Calculated properties

Formula & Symmetry & Case & Theory & Remark & Result & measured \\
\hline
Ti-V-Rh compound Ti₅VRh₆ & Immm & - & r2SCAN+D3(BJ) & - & density of states within about 0.4 eV of the Fermi level 0.687 states/eV per atom & - \\
potassium μ-oxo-bis(pentachlororuthenate(IV)) (K₄Ru₂OCl₁₀) & I4/mmm & Ca_K (12-fold site), 25% Ca substitution & EV93 & - & net spin moment of the cell 1 μB; largest spin moment on one atom 0.342 μB & - \\
iridium gallium oxide (IrGaO₄) & I4₁md & Oᵢ⁰, 24 atoms per supercell & r2SCAN & - & largest shift of a host atom 0.713 Å & - \\
TaWMo5 & I4mm & neutral Mo vacancy (site 5 of 5), 35-atom cell & r2SCAN & doubtful: the result may have an error that comes from the set-up or the analysis & mean outward shift of the defect site's first shell of neighbours -0.026 Å & - \\
titanium dibromide (TiBr₂) & Cm & - & HSE06+D3 & - & volume 22.7 Å³ per atom & - \\
magnesium copper phosphide (MgCu₄P₂) & P4₂/mnm & (001)-oriented surface, 9.3 Å slab & MACE-MPA-0 (machine-learned potential) & - & surface energy 0.79 J/m² & - \\
L12 TiAl3 & Pm-3m & Zn substituting for Al, 1 in 24 & PBEsol & - & substitution energy -0.12 eV & - \\
lithium yttrium arsenide (Li₃YAs₂) & - & (101̄0) slab, thickness ≈ 11 Å, indices referred to the ordered cell, Ag substituted for the outermost Li & vdW-DF-cx & - & ionization potential 4.72 eV & - \\
MnTe₂S₆ & C2/m & - & LDA & doubtful: the moment doesn't fit the electron count, so bands are partly filled on this k-mesh & largest spin moment on one atom 2.602 μB & - \\
Pd-Cu-In compound Pd₂CuIn₄ & R3̄m & - & LDA & - & density of states within about 0.4 eV of the Fermi level 0.426 states/eV per atom & - \\
NbW₃Se₅Te₃ & Cm & V_Se⁰ (site 1 of 5), 24 atoms per supercell & HSE06 & - & density of states within about 0.4 eV of the Fermi level 0.226 states/eV per atom & - \\
Y-Pt-Ag compound Y₂Pt₉Ag & P4/mmm & Y_Pt⁰ (site 4 of 4), 24-atom host supercell, chemical potentials taken from the elemental phases & MS-B86bl & doubtful: it includes the strain energy of another functional's geometry & defect formation energy -1.68 eV & - \\
orthorhombic copper zinc silicon sulfide & - & Te_Zn, sublattice concentration 1/4 & PET-OMat-S (machine-learned potential) & - & substitution energy 3.28 eV & - \\
Mo-Co-Ga compound MoCoGa & F4̄3m & vanadium substituting for Mo, sublattice concentration 1/8 & PET-OMat-S (machine-learned potential) & - & substitution energy -0.32 eV & - \\
β-zinc diphosphide & P2₁/c & - & TASK & - & calculated widest gap near the Fermi level 1.340 eV; calculated gap between filled and empty levels 1.340 eV & band gap 1.6 eV (beta, monoclinic, exciton optical spectroscopy) \\
Ba₂CaCu₂ZnO₆ & P4/mmm & Znᵢ⁰, 48-atom host supercell, chemical potentials taken from the elemental phases & MACE-MPA-0 (machine-learned potential) & doubtful: the cell, or its vacuum, may be too small for this result & defect formation energy 0.47 eV & - \\